Relaxed structures from a DFT study of Pt on Ti's site in BaTiO3 (P4mm)

They can include metastable forms and reference structures, such as a clean host or a free molecule. Learned potentials proposed many of the starting structures, and made any amorphous part.

A periodic cell (Ba12O36PtTi11), relaxed in r2SCAN with forces of up to 0.17 eV/Å left:
60
Lattice="-3.972 -7.944 -4.1134 3.972 -7.944 4.1134 -7.944 3.972 4.1134" pbc="T T T"
Ti -5.985 -5.957 -2.153
O -1.982 -11.911 -2.006
O -3.975 -9.945 -2.012
O -5.966 -7.958 -1.997
O -1.986 -7.989 -2.012
O -7.936 -5.955 -2.016
O -4.019 -5.965 -2.005
Pt -1.989 -5.957 -2.019
O -1.983 -3.926 -2.013
Ba -3.984 -7.955 -0.016
Ba -7.965 -3.952 -0.018
Ba -3.979 -3.968 -0.02
O -2 -13.901 0.109
O -5.957 -9.931 0.133
O -1.98 -9.935 0.11
O -9.927 -5.974 0.107
O -5.966 -5.953 0.112
O -1.99 -5.955 0.077
O -5.94 -1.984 0.101
O -1.98 -1.978 0.108
Ti -1.982 -1.984 1.949
Ti -5.96 -9.931 1.98
Ti -1.995 -9.942 1.957
Ti -9.931 -5.975 1.961
Ti -5.973 -5.96 1.956
Ti -2.002 -5.968 1.996
Ti -5.946 -1.992 1.952
O -5.952 -11.925 2.099
O -1.99 -11.91 2.114
O -7.95 -9.931 2.099
O -3.963 -9.925 2.095
O 0.002 -9.916 2.097
O -5.955 -7.941 2.106
O -1.982 -7.93 2.102
O 1.992 -7.945 2.104
O -7.934 -5.97 2.108
O -3.958 -5.963 2.097
O -0.001 -5.957 2.09
O -5.947 -3.971 2.109
O -1.986 -3.978 2.102
O -7.897 -1.98 2.095
O -3.977 -1.99 2.097
O -5.946 0.012 2.102
Ba -7.929 -11.889 4.107
Ba -7.931 -7.971 4.107
Ba -3.992 -7.97 4.095
Ba 0.001 -7.94 4.089
Ba -7.95 -3.977 4.09
Ba -3.962 -3.965 4.079
Ba -0.005 -3.973 4.091
Ba -7.946 0.006 4.089
Ba -3.966 -0.003 4.079
O -5.955 -9.934 4.186
O -1.986 -5.96 4.191
O -5.954 -5.939 4.218
O -5.956 -1.982 4.226
Ti -2.006 -5.963 6.063
Ti -5.967 -5.941 6.07
Ti -5.959 -1.986 6.069
O -3.958 -5.945 6.209

A periodic cell (Ba12O36PtTi11, charge +2, atomic moments summing to 1.8 μB), relaxed in r2SCAN with forces of up to 0.20 eV/Å left:
60
Lattice="-3.972 -7.944 -4.1134 3.972 -7.944 4.1134 -7.944 3.972 4.1134" pbc="T T T"
Ti -6.075 -5.964 -2.14
O -1.978 -11.904 -2.014
O -3.961 -9.924 -2.018
O -5.933 -7.937 -1.994
O -1.984 -7.95 -2.004
O -7.928 -5.96 -2.025
O -3.91 -5.957 -1.98
Pt -1.99 -5.961 -2.013
O -1.977 -3.971 -2.01
Ba -3.98 -7.955 0.009
Ba -0.012 -7.96 -0.004
O -1.981 -5.954 0.047
Ba -7.957 -3.963 -0.031
Ba -3.971 -3.96 0.006
Ba -0.005 -3.966 -0.005
O -1.973 -13.899 0.127
O -5.956 -9.93 0.095
O -1.987 -9.94 0.123
O -9.927 -5.968 0.101
O -5.957 -5.948 0.106
O -5.97 -1.984 0.123
O -1.967 -1.973 0.107
Ti -5.979 -9.931 1.909
Ti -9.917 -6.02 1.947
Ti -1.929 -1.986 1.94
Ti -2.019 -9.956 1.957
Ti -5.975 -5.958 1.951
Ti -5.855 -1.986 1.958
O -5.958 -11.928 2.089
O -1.964 -11.921 2.123
O -7.937 -9.93 2.097
O -3.975 -9.937 2.105
O 0.024 -9.934 2.103
O 1.997 -7.951 2.097
O -5.958 -7.944 2.099
O -1.977 -7.927 2.105
O -7.947 -5.957 2.1
O -3.949 -5.953 2.084
Ti -2.005 -5.973 2.055
O 0.01 -5.958 2.09
O -5.974 -3.958 2.112
O -1.974 -3.964 2.098
O -8 -1.99 2.128
O -3.986 -1.977 2.089
O -5.974 0.007 2.1
Ba -7.948 -7.955 4.092
Ba -3.986 -7.96 4.078
Ba 0 -7.949 4.085
Ba -3.968 -3.969 4.071
Ba -0.005 -3.974 4.085
Ba -3.966 0.001 4.076
O -1.991 -5.96 4.165
O -5.953 -5.946 4.221
O -5.961 -1.981 4.22
O -5.959 -9.936 4.257
Ti -2.057 -5.958 6.061
Ti -5.995 -5.901 6.066
Ti -5.967 -1.99 6.061
O -3.954 -5.96 6.203
Ba -3.972 -3.954 8.203

A periodic cell (Ba12O36PtTi11, charge +4), relaxed in r2SCAN with forces of up to 0.11 eV/Å left:
60
Lattice="-3.972 -7.944 -4.1134 3.972 -7.944 4.1134 -7.944 3.972 4.1134" pbc="T T T"
Ti -6.057 -5.957 -2.14
O -1.972 -11.904 -1.998
O -3.955 -9.925 -2.01
O -5.943 -7.938 -1.998
O -1.982 -7.902 -1.967
O -7.932 -5.952 -2.015
Pt -1.979 -5.954 -1.989
O -3.922 -5.95 -1.988
O -1.973 -4.004 -1.967
Ba -3.986 -7.944 0.011
O -1.978 -5.952 0.047
Ba -7.948 -3.962 -0.008
Ba -3.985 -3.956 0.006
O -1.977 -13.896 0.136
O -5.956 -9.928 0.095
O -1.979 -9.932 0.122
O -9.912 -5.954 0.136
O -5.954 -5.947 0.123
O -5.966 -1.978 0.143
O -1.965 -1.969 0.109
Ti -5.967 -9.931 1.902
Ti -1.938 -1.966 1.943
Ti -1.992 -9.947 1.957
Ti -9.914 -6.047 1.975
Ti -5.968 -5.949 1.963
Ti -5.863 -1.978 1.974
O -5.957 -11.921 2.099
O -1.98 -11.911 2.123
O -7.934 -9.929 2.107
O -3.98 -9.929 2.106
O 0.019 -9.926 2.114
O -5.952 -7.947 2.107
O -1.979 -7.926 2.112
O 1.998 -7.943 2.108
O -7.938 -5.959 2.125
O -3.939 -5.954 2.095
Ti -1.982 -5.952 2.065
O 0.001 -5.95 2.094
O -5.956 -3.964 2.123
O -1.973 -3.969 2.097
O -7.979 -1.988 2.146
O -3.98 -1.975 2.087
O -5.961 0.017 2.109
Ba -7.919 -11.902 4.109
Ba -3.976 -7.954 4.099
Ba -7.919 -7.949 4.113
Ba -0.002 -7.942 4.093
Ba -7.932 -3.979 4.118
Ba -3.969 -3.963 4.083
Ba 0 -3.968 4.098
Ba -7.926 0.017 4.112
Ba -3.963 0.007 4.091
O -1.987 -5.953 4.18
O -5.951 -1.972 4.238
O -5.951 -9.928 4.297
O -5.941 -5.952 4.251
Ti -2.03 -5.956 6.064
Ti -5.966 -5.859 6.087
Ti -5.938 -1.982 6.064
O -3.956 -5.95 6.222

A periodic cell (Ba12O36PtTi11, charge +4, atomic moments summing to 3.5 μB), relaxed in r2SCAN with forces of up to 0.16 eV/Å left:
60
Lattice="-3.972 -7.944 -4.1134 3.972 -7.944 4.1134 -7.944 3.972 4.1134" pbc="T T T"
Ti -6.064 -5.95 -2.163
O -1.985 -11.898 -2.024
O -3.958 -9.934 -2.031
O -5.945 -7.951 -2.011
O -1.987 -7.915 -2.034
O -7.927 -5.951 -2.022
O -3.937 -5.953 -2.025
Pt -1.993 -5.961 -2.037
O -1.98 -4.008 -2.022
O -1.99 -5.972 -0.101
Ba -3.978 -7.944 -0.015
Ba -7.932 -3.967 -0.015
Ba -3.971 -3.967 -0.005
Ba -0.016 -3.988 -0.007
O -1.991 -13.891 0.114
O -5.946 -9.934 0.088
O -1.985 -9.931 0.1
O -9.929 -5.963 0.064
O -5.953 -5.953 0.116
O -5.956 -1.981 0.129
O -1.967 -1.988 0.1
Ti -5.986 -9.936 1.899
Ti -2.007 -9.946 1.942
Ti -1.935 -1.962 1.935
Ti -9.919 -6.057 1.955
Ti -5.977 -5.956 1.951
Ti -5.857 -2.004 1.955
O -5.939 -11.912 2.106
O -1.98 -11.91 2.11
O -7.93 -9.922 2.1
O -3.965 -9.92 2.104
O 0.022 -9.924 2.102
O -5.942 -7.946 2.117
O -1.989 -7.932 2.081
O 1.992 -7.944 2.104
O -7.958 -5.96 2.093
O -3.947 -5.969 2.083
O -0.01 -5.965 2.075
O -5.951 -3.967 2.117
O -1.987 -4.003 2.076
O -7.981 -1.989 2.09
O -3.977 -1.992 2.092
O -5.954 0.026 2.104
Ti -1.995 -5.954 2.25
Ba -3.98 -7.958 4.126
Ba 0.002 -7.955 4.113
Ba -7.956 -7.943 4.099
Ba 3.952 -7.923 4.101
O -1.992 -5.96 4.128
Ba -7.954 -3.978 4.093
Ba -3.983 -3.959 4.107
Ba 0 -3.968 4.103
Ba -3.957 -0.01 4.08
O -5.952 -5.951 4.248
O -5.965 -1.98 4.228
O -5.957 -9.931 4.265
Ti -6.012 -5.867 6.081
Ti -5.976 -1.995 6.056
O -3.934 -5.951 6.211
Ti -2.058 -5.981 6.2

A periodic cell (Ba12O36PtTi11, charge -2), relaxed in r2SCAN with forces of up to 0.18 eV/Å left:
60
Lattice="-3.972 -7.944 -4.1134 3.972 -7.944 4.1134 -7.944 3.972 4.1134" pbc="T T T"
Ti -5.909 -5.929 -2.128
O -1.994 -11.909 -2.004
O -3.954 -9.924 -2.014
O -1.969 -7.999 -2.032
O -5.951 -7.919 -2.007
O -7.948 -5.953 -2
O -4.021 -5.937 -2.002
O -1.969 -3.9 -2
Ba -3.929 -11.891 0.004
Ba -7.932 -7.929 -0.021
Ba -3.932 -7.91 -0.003
Ba -0.011 -7.909 -0.002
Ba -3.92 -3.981 0.021
Ba -0.023 -3.983 0.005
Ba -7.966 -3.929 -0.015
O -1.968 -13.878 0.113
O -1.939 -9.92 0.11
O -9.927 -5.966 0.082
O -5.951 -5.907 0.11
O -5.948 -2.014 0.098
O -1.976 -1.983 0.116
O -2.093 -6.027 0.441
Ti -5.887 -9.885 1.976
O -3.951 -9.925 2.013
Ti -1.927 -9.906 1.993
O -5.961 -7.917 2.011
Ti -9.898 -5.938 1.971
Ti -5.925 -5.928 1.983
Ti -5.956 -1.975 1.974
O -1.991 -11.91 2.121
O -0.001 -9.934 2.131
O 1.976 -7.929 2.129
O -7.954 -5.966 2.11
O -5.963 -3.968 2.126
Pt -9.904 -1.969 2.08
O -7.87 -1.977 2.087
O -3.984 -1.989 2.094
Ti -1.952 -1.972 2.068
O -5.946 -0.013 2.121
O -1.982 -8.006 2.219
O -4.051 -5.959 2.23
O 0.003 -5.959 2.19
Ti -1.917 -5.939 2.173
O -1.975 -3.962 2.181
O -6.047 -9.98 3.733
Ba -7.907 -11.888 4.097
Ba -7.885 -7.961 4.09
Ba -4.015 -7.979 4.129
Ba 0.039 -7.962 4.14
Ba -3.981 -3.953 4.12
O -1.996 -1.964 4.053
O -5.993 -5.937 4.249
O -6.006 -1.979 4.213
O -2.016 -6.025 4.255
Ti -5.933 -5.956 6.128
Ti -1.961 -5.937 6.119
O -1.975 -4.024 6.1
Ti -5.911 -1.974 6.075
O -4.037 -1.976 6.101
O -3.974 -5.946 6.244

A periodic cell (Ba12O36PtTi11, charge -1, atomic moments summing to 1 μB), relaxed in r2SCAN with forces of up to 0.19 eV/Å left:
60
Lattice="-3.972 -7.944 -4.1134 3.972 -7.944 4.1134 -7.944 3.972 4.1134" pbc="T T T"
Ti -5.965 -5.96 -2.147
Pt -1.992 -5.958 -2.051
O -1.989 -11.913 -2.009
O -3.969 -9.941 -2.013
O -1.986 -8.006 -2.038
O -5.963 -7.934 -2
O -4.034 -5.956 -2.018
O -7.939 -5.95 -2.006
O -5.956 -9.914 0.037
Ba -3.966 -7.94 -0.014
Ba -7.961 -3.956 -0.027
Ba -3.949 -3.98 -0.004
Ba -0.023 -3.982 -0.009
O -1.992 -13.894 0.104
O -1.958 -9.927 0.101
O -9.931 -5.976 0.088
O -5.96 -5.927 0.106
O -5.941 -1.997 0.09
O -1.978 -1.984 0.126
O -1.998 -5.964 0.246
Ti -5.949 -9.942 2.011
O -3.948 -9.922 2.04
Ti -1.989 -9.939 1.964
Ti -9.918 -5.966 1.959
Ti -5.95 -5.969 1.962
Ti -5.953 -2.004 1.952
Ti -1.97 -1.996 2.016
O -1.985 -11.899 2.114
O 1.991 -11.854 2.091
O 0.007 -9.916 2.104
O -1.982 -7.956 2.149
O -5.961 -7.91 2.053
O 1.986 -7.94 2.111
O -7.945 -5.965 2.102
Ti -1.98 -5.977 2.061
O -0.002 -5.963 2.144
O -5.955 -3.959 2.112
O -1.987 -3.965 2.147
O -7.888 -1.98 2.073
O -3.988 -1.988 2.098
O -5.953 0.009 2.111
O -3.995 -5.96 2.15
O -5.964 -9.928 3.898
Ba -7.936 -11.898 4.107
Ba -7.929 -7.968 4.093
Ba -3.996 -7.974 4.097
Ba 0.016 -7.958 4.119
Ba -7.96 -3.961 4.09
Ba -3.965 -3.96 4.093
Ba 0.002 -3.967 4.108
Ba -3.959 -0.011 4.082
O -1.993 -5.983 4.218
O -5.97 -5.937 4.221
O -5.986 -1.984 4.222
Ti -5.974 -5.952 6.082
Ti -2.001 -5.975 6.085
Ti -5.954 -1.986 6.073
O -3.961 -5.945 6.222
O -1.985 -3.991 6.163
O -4.009 -1.987 6.161

A periodic cell (Ba12O36PtTi11, charge +1, atomic moments summing to 0.9 μB), relaxed in r2SCAN with forces of up to 0.21 eV/Å left:
60
Lattice="-3.972 -7.944 -4.1134 3.972 -7.944 4.1134 -7.944 3.972 4.1134" pbc="T T T"
Ti -6.029 -5.96 -2.157
O -1.982 -11.904 -2.008
O -3.958 -9.924 -2.011
O -5.943 -7.945 -1.996
O -1.983 -7.94 -2.006
O -7.935 -5.963 -2.02
O -3.967 -5.96 -2.002
Pt -1.989 -5.96 -2.019
O -1.979 -3.978 -2.011
Ba -3.986 -7.954 0.001
Ba -7.964 -3.955 -0.024
Ba -3.978 -3.969 -0.012
O -1.997 -13.903 0.114
O -5.958 -9.93 0.128
O -1.981 -9.936 0.113
O -9.927 -5.973 0.111
O -1.988 -5.953 0.081
O -5.966 -5.949 0.116
O -5.942 -1.985 0.107
O -1.974 -1.977 0.11
Ti -5.904 -1.989 1.948
Ti -1.965 -1.986 1.942
Ti -5.972 -9.933 1.965
Ti -2.008 -9.947 1.954
Ti -9.925 -6.017 1.959
Ti -5.971 -5.961 1.955
Ti -2.002 -5.969 2.003
O -5.962 -11.933 2.095
O -1.973 -11.922 2.114
O -7.953 -9.931 2.097
O -3.961 -9.933 2.095
O 0.023 -9.937 2.099
O 1.993 -7.954 2.1
O -5.961 -7.936 2.103
O -1.976 -7.933 2.104
O -7.949 -5.951 2.11
O -3.958 -5.954 2.097
O 0.005 -5.956 2.095
O -5.963 -3.957 2.114
O -1.975 -3.967 2.103
O -7.943 -1.985 2.098
O -3.977 -1.98 2.094
O -5.966 0.003 2.103
Ba -7.927 -11.891 4.101
Ba -7.931 -7.965 4.103
Ba -3.993 -7.969 4.083
Ba -0.005 -7.944 4.084
Ba -7.956 -3.978 4.096
Ba -3.96 -3.965 4.074
Ba -0.012 -3.97 4.094
Ba -7.95 0.003 4.095
Ba -3.96 -0.001 4.08
O -5.955 -9.936 4.19
O -1.989 -5.961 4.187
O -5.953 -5.94 4.223
O -5.958 -1.98 4.23
Ti -2.025 -5.96 6.058
Ti -5.974 -5.902 6.065
Ti -5.962 -1.987 6.065
O -3.967 -5.965 6.21

A periodic cell (Ba12O36PtTi11, charge +3, atomic moments summing to 2.6 μB), relaxed in r2SCAN with forces of up to 0.25 eV/Å left:
60
Lattice="-3.972 -7.944 -4.1134 3.972 -7.944 4.1134 -7.944 3.972 4.1134" pbc="T T T"
Ti -6.075 -5.97 -2.15
O -1.976 -11.904 -2.013
O -3.956 -9.922 -2.015
O -5.938 -7.942 -2.007
O -1.981 -7.903 -1.991
O -7.931 -5.958 -2.029
O -3.926 -5.957 -1.999
Pt -1.992 -5.96 -2.007
O -1.98 -4.014 -1.995
Ba -3.992 -7.954 0.013
Ba -0.005 -7.959 0.001
O -1.982 -5.958 -0.004
Ba -7.94 -3.973 -0.04
Ba -3.99 -3.962 0.012
O -1.975 -13.899 0.12
O -5.959 -9.935 0.079
O -1.982 -9.931 0.106
O -9.924 -5.951 0.117
O -5.958 -5.955 0.106
O -5.973 -1.979 0.123
O -1.965 -1.983 0.096
Ti -5.984 -9.934 1.887
Ti -5.985 -5.958 1.948
Ti -1.932 -1.981 1.937
Ti -2.024 -9.963 1.95
Ti -9.919 -6.056 1.965
Ti -5.857 -1.986 1.957
O -5.958 -11.922 2.093
O -1.969 -11.91 2.115
O -7.933 -9.932 2.096
O -3.973 -9.93 2.098
O 0.029 -9.936 2.107
O -5.96 -7.951 2.106
O -1.972 -7.918 2.093
O 1.998 -7.95 2.101
O -7.946 -5.954 2.104
O -3.939 -5.957 2.081
Ti -2.009 -5.97 2.113
O 0.009 -5.955 2.083
O -5.969 -3.965 2.112
O -1.97 -3.975 2.081
O -7.987 -1.987 2.122
O -3.983 -1.981 2.081
O -5.966 0.015 2.098
Ba -3.976 -7.955 4.076
Ba -7.955 -7.947 4.092
Ba -0.003 -7.95 4.09
Ba -3.983 -3.967 4.067
Ba 0.002 -3.973 4.093
Ba -7.939 0.008 4.111
Ba -3.969 0.001 4.07
O -5.951 -5.964 4.244
O -1.993 -5.955 4.154
O -5.961 -1.98 4.224
O -5.956 -9.932 4.294
Ti -2.058 -5.961 6.074
Ti -5.997 -5.865 6.086
Ti -5.966 -1.99 6.058
O -3.95 -5.963 6.205
Ba -3.976 -3.966 8.202

A periodic cell (Ba26O78PtTi25), relaxed in r2SCAN with forces of up to 0.10 eV/Å left:
130
Lattice="11.9159 3.972 0 0 11.9159 -4.1134 3.972 0 12.3402" pbc="T T T"
Ti 1.981 9.913 -2.157
Ti 5.951 9.931 -2.158
Ti 9.923 9.925 -2.157
Ti 9.93 13.904 -2.16
O 5.961 7.94 -2.002
O 1.983 7.954 -2.009
O 3.977 9.919 -2
O 7.947 9.921 -2.003
O 11.916 9.93 -2.001
O 1.981 11.874 -2.007
O 5.966 11.909 -1.999
O 9.921 11.913 -2.006
O 7.932 13.897 -2.005
O 11.906 13.892 -2
Ba 3.95 3.95 -0.013
Ba 7.94 3.972 -0.03
Ba 3.974 7.94 -0.028
Ba 7.943 7.942 -0.03
Ba 11.93 7.919 -0.015
Ba 3.98 11.902 -0.022
Ba 7.947 11.909 -0.027
Ba 11.904 11.91 -0.028
O 1.981 1.987 0.088
O 5.97 1.984 0.111
O 1.983 5.974 0.11
O 5.959 5.959 0.117
O 9.911 5.957 0.106
O 1.983 9.925 0.121
O 5.956 9.931 0.124
O 9.927 9.926 0.116
O 9.924 13.903 0.122
Ti 5.969 1.982 1.954
Ti 1.978 5.968 1.955
Ti 5.946 5.954 1.956
Ti 9.908 5.955 1.955
Ti 1.983 9.927 1.959
Ti 5.958 9.924 1.966
Ti 9.927 9.922 1.955
Ti 9.922 13.895 1.964
Pt 1.983 1.985 2.104
O 4.012 1.984 2.107
O 1.984 4.014 2.105
O 5.968 3.98 2.114
O 9.913 3.964 2.113
O 3.979 5.97 2.112
O 7.954 5.965 2.109
O 11.87 5.959 2.106
O 1.985 7.938 2.109
O 5.962 7.947 2.112
O 9.917 7.951 2.115
O 3.969 9.931 2.112
O 7.941 9.939 2.114
O 11.91 9.942 2.113
O 5.952 11.921 2.116
O 9.925 11.921 2.113
O 11.92 13.904 2.11
Ba 3.981 3.982 4.093
Ba 7.94 3.971 4.091
Ba 11.9 3.962 4.091
Ba 3.972 7.947 4.092
Ba 7.936 7.947 4.091
Ba 11.9 7.953 4.092
Ba 3.977 11.911 4.094
Ba 7.937 11.914 4.096
Ba 11.91 11.918 4.091
O 1.985 1.985 4.201
O 5.959 1.983 4.238
O 5.957 5.956 4.236
O 9.922 5.957 4.237
O 5.955 9.925 4.235
O 9.928 9.929 4.238
O 13.9 9.932 4.231
O 9.931 13.9 4.231
O 13.902 13.902 4.229
Ti 5.956 1.982 6.075
Ti 5.95 5.962 6.078
Ti 9.916 5.955 6.077
Ti 13.897 5.957 6.112
Ti 5.949 9.931 6.081
Ti 9.918 9.934 6.08
Ti 13.894 9.933 6.07
Ti 9.922 13.9 6.076
Ti 13.898 13.907 6.073
O 3.963 1.986 6.219
O 7.941 1.988 6.23
O 5.953 3.969 6.228
O 9.931 3.973 6.226
O 13.902 3.98 6.215
O 3.969 5.954 6.224
O 7.943 5.955 6.228
O 11.926 5.957 6.215
O 5.955 7.939 6.225
O 9.93 7.941 6.226
O 13.9 7.933 6.214
O 3.971 9.931 6.229
O 7.944 9.929 6.23
O 11.918 9.927 6.224
O 5.955 11.91 6.22
O 9.93 11.916 6.227
O 13.901 11.915 6.224
O 11.921 13.903 6.22
Ba 3.976 3.974 8.206
Ba 7.938 3.969 8.21
Ba 11.906 3.966 8.202
Ba 3.966 7.942 8.202
Ba 7.943 7.944 8.204
Ba 11.905 7.947 8.202
Ba 7.92 11.936 8.217
Ba 11.913 11.912 8.201
O 5.955 5.962 8.344
O 9.927 5.955 8.343
O 13.896 5.957 8.311
O 5.954 9.915 8.337
O 9.928 9.93 8.342
O 13.9 9.923 8.341
O 13.898 13.904 8.341
O 5.953 1.984 8.366
Ti 5.952 1.982 10.21
Ti 5.951 5.95 10.187
Ti 9.921 5.955 10.186
Ti 13.896 5.956 10.181
O 3.961 1.985 10.321
O 7.949 1.985 10.329
O 5.955 3.979 10.33
O 9.927 3.972 10.339
O 13.902 3.977 10.329
O 7.941 5.959 10.34
O 11.918 5.955 10.323
O 13.902 7.937 10.329
Ba 3.988 0.023 12.328

A periodic cell (Ba26O78PtTi25, charge +2, atomic moments summing to 1.8 μB), relaxed in r2SCAN with forces of up to 0.10 eV/Å left:
130
Lattice="11.9159 3.972 0 0 11.9159 -4.1134 3.972 0 12.3402" pbc="T T T"
Ti 2.014 9.854 -2.157
Ti 5.969 9.925 -2.15
Ti 9.936 9.921 -2.157
Ti 10.001 13.894 -2.152
O 1.989 7.969 -2.007
O 5.957 7.954 -1.999
O 3.964 9.942 -1.996
O 7.945 9.94 -2
O 11.922 9.932 -1.997
O 1.986 11.923 -1.994
O 5.947 11.935 -1.984
O 9.936 11.931 -1.999
O 7.94 13.912 -2.002
O 11.923 13.914 -1.997
Ba 3.964 3.966 -0.016
Ba 7.943 3.974 -0.039
Ba 3.979 7.946 -0.026
Ba 7.934 7.945 -0.032
Ba 11.916 7.94 -0.016
Ba 3.988 11.896 0.005
Ba 7.955 11.9 -0.014
Ba 11.91 11.909 -0.022
O 5.945 1.99 0.144
O 1.989 5.974 0.12
O 5.956 5.953 0.132
O 9.943 5.958 0.136
O 1.987 9.924 0.128
O 5.962 9.926 0.131
O 9.932 9.918 0.127
O 9.931 13.899 0.121
O 1.985 1.989 0.165
Ti 6.083 1.984 1.984
Ti 1.958 6.029 1.962
Ti 5.889 5.959 1.967
Ti 9.809 5.952 1.983
Ti 5.954 9.926 1.968
Ti 9.918 9.925 1.964
Ti 1.984 9.958 1.961
Ti 9.931 13.896 1.958
Pt 1.986 1.987 2.119
O 1.988 3.971 2.118
O 5.945 3.964 2.13
O 9.947 3.985 2.128
O 3.972 5.951 2.119
O 7.956 5.951 2.111
O 11.982 5.96 2.15
O 1.988 7.925 2.116
O 5.959 7.932 2.12
O 9.947 7.926 2.126
O 3.971 9.923 2.116
O 7.953 9.918 2.116
O 11.931 9.922 2.118
O 5.962 11.914 2.113
O 9.936 11.908 2.112
O 11.923 13.896 2.113
O 3.907 1.991 2.151
Ba 3.977 3.993 4.124
Ba 7.946 3.973 4.11
Ba 11.908 3.958 4.121
Ba 3.973 7.955 4.101
Ba 7.937 7.954 4.102
Ba 11.902 7.968 4.122
Ba 3.978 11.904 4.09
Ba 7.952 11.909 4.088
Ba 11.906 11.926 4.098
O 1.987 1.987 4.181
O 5.954 1.984 4.219
O 5.963 5.96 4.232
O 9.939 5.96 4.224
O 5.963 9.93 4.239
O 9.93 9.934 4.239
O 13.903 9.938 4.234
O 9.924 13.902 4.237
O 13.902 13.905 4.234
Ti 5.967 1.983 6.063
Ti 5.952 5.963 6.071
Ti 9.92 5.96 6.071
Ti 5.956 9.931 6.082
Ti 9.922 9.938 6.078
Ti 13.893 9.946 6.07
Ti 9.925 13.899 6.073
Ti 13.902 13.911 6.071
O 3.962 1.982 6.21
O 7.944 1.982 6.217
O 5.961 3.967 6.223
O 9.937 3.972 6.224
O 13.905 3.972 6.22
O 3.977 5.957 6.223
O 7.956 5.956 6.219
O 11.939 5.957 6.214
Ti 13.901 5.971 6.151
O 5.963 7.94 6.225
O 9.937 7.943 6.229
O 13.904 7.936 6.221
O 3.975 9.938 6.231
O 7.948 9.934 6.233
O 11.922 9.934 6.228
O 5.961 11.925 6.221
O 9.931 11.922 6.235
O 13.906 11.92 6.229
O 11.917 13.908 6.232
Ba 3.974 3.98 8.199
Ba 7.953 3.972 8.196
Ba 11.905 3.965 8.206
Ba 3.976 7.933 8.195
Ba 7.952 7.935 8.198
Ba 11.909 7.95 8.206
Ba 7.943 11.919 8.214
Ba 11.927 11.915 8.2
O 5.959 1.985 8.331
O 9.937 5.957 8.348
O 13.907 5.959 8.292
O 5.961 9.92 8.344
O 13.905 9.929 8.349
O 5.965 5.957 8.352
O 9.93 9.939 8.355
O 13.912 13.915 8.356
Ti 5.96 1.972 10.146
Ti 5.96 5.913 10.187
Ti 9.92 5.951 10.184
Ti 13.899 5.957 10.175
O 3.979 1.991 10.33
O 7.931 1.991 10.345
O 5.959 3.976 10.335
O 9.929 3.978 10.343
O 13.908 3.987 10.328
O 7.946 5.962 10.344
O 11.932 5.963 10.33
O 13.905 7.941 10.33
Ba 3.983 0.009 12.319

A periodic cell (Ba26O78PtTi25, charge -2), relaxed in r2SCAN with forces of up to 0.13 eV/Å left:
130
Lattice="11.9159 3.972 0 0 11.9159 -4.1134 3.972 0 12.3402" pbc="T T T"
Ti 1.985 9.954 -2.167
Ti 9.934 13.909 -2.155
Ti 5.935 9.94 -2.141
Ti 9.926 9.931 -2.143
O 1.987 7.95 -2.021
O 5.946 7.941 -1.998
O 3.977 9.928 -2.004
O 7.945 9.929 -1.997
O 11.921 9.927 -2.006
O 1.993 11.857 -2.038
O 5.961 11.903 -2.001
O 9.933 11.914 -1.995
O 7.953 13.896 -2.013
O 11.916 13.897 -2.013
O 1.95 1.945 -0.404
Ba 3.936 3.926 -0.033
Ba 7.935 3.962 -0.021
Ba 3.959 7.941 -0.027
Ba 7.935 7.935 -0.024
Ba 11.966 7.9 -0.041
Ba 7.934 11.923 -0.027
Ba 11.93 11.915 -0.034
Ba 3.946 11.958 -0.006
O 5.962 1.977 0.098
O 5.934 5.937 0.108
O 1.984 5.956 0.089
O 9.927 5.952 0.084
O 1.989 9.94 0.118
O 5.945 9.924 0.099
O 9.943 9.918 0.102
O 9.951 13.903 0.098
Ti 1.99 5.937 1.948
Ti 9.944 9.911 1.943
Ti 9.94 13.892 1.944
Ti 5.939 1.982 1.975
Ti 5.951 5.941 1.958
Ti 9.953 5.949 1.954
Ti 1.985 9.936 1.97
Ti 5.952 9.919 1.952
Pt 1.998 1.989 2.066
O 4.035 1.986 2.083
O 1.992 4.03 2.084
O 5.963 3.974 2.105
O 9.928 3.964 2.106
O 3.975 5.955 2.107
O 7.942 5.952 2.094
O 11.858 5.957 2.075
O 1.985 7.93 2.109
O 5.96 7.932 2.087
O 9.929 7.944 2.101
O 3.977 9.914 2.103
O 7.949 9.922 2.09
O 11.91 9.926 2.104
O 5.956 11.888 2.079
O 9.939 11.909 2.093
O 7.971 13.891 2.077
O 11.92 13.889 2.1
O 13.899 15.831 2.204
Ba 3.951 3.928 4.104
Ba 7.934 3.959 4.087
Ba 11.945 3.994 4.102
Ba 3.969 7.925 4.08
Ba 7.948 7.927 4.073
Ba 11.946 7.91 4.104
Ba 3.992 11.899 4.098
Ba 7.954 11.904 4.056
Ba 11.925 11.899 4.082
O 5.951 1.981 4.223
O 5.946 5.95 4.205
O 9.939 5.955 4.226
O 5.962 9.88 4.182
O 9.941 9.916 4.224
O 13.897 9.911 4.246
O 9.969 13.889 4.202
O 13.904 13.871 4.243
O 1.883 1.956 4.535
Ti 5.963 9.934 6.039
Ti 5.967 1.98 6.146
Ti 5.963 5.96 6.059
Ti 9.952 5.952 6.084
Ti 9.925 9.921 6.067
Ti 13.898 9.924 6.095
O 5.968 11.855 6.081
Ti 9.937 13.889 6.054
Ti 13.904 13.896 6.082
O 5.954 3.984 6.195
O 9.928 3.959 6.213
O 3.968 5.957 6.218
O 7.93 5.955 6.211
O 5.957 7.931 6.197
O 9.919 7.952 6.225
O 3.976 9.922 6.215
O 7.951 9.924 6.209
O 11.911 9.93 6.232
O 9.93 11.911 6.218
O 13.9 11.91 6.243
O 11.924 13.891 6.222
O 3.971 1.983 6.27
O 11.837 5.959 6.324
Ti 13.932 5.973 6.267
O 13.892 7.975 6.315
O 5.979 1.973 8.147
Ba 3.992 3.988 8.216
Ba 7.946 3.971 8.175
Ba 11.902 3.959 8.226
Ba 7.936 7.948 8.192
Ba 3.978 7.951 8.196
Ba 11.888 7.956 8.24
Ba 11.908 11.92 8.211
Ba 7.91 11.954 8.186
O 5.958 5.991 8.313
O 5.965 9.928 8.31
O 9.916 9.938 8.347
O 13.912 13.902 8.338
O 9.892 5.954 8.356
O 13.833 5.951 8.367
O 13.899 9.945 8.357
O 3.913 1.982 10.206
Ti 5.999 2 10.176
O 7.983 1.976 10.215
O 5.966 4.002 10.211
Ti 5.964 5.969 10.166
Ti 9.922 5.952 10.199
Ti 13.917 5.956 10.22
O 9.92 3.957 10.336
O 13.896 3.958 10.348
O 7.932 5.954 10.346
O 13.895 7.947 10.35
O 11.881 5.95 10.351
Ba 4.018 0.032 12.297
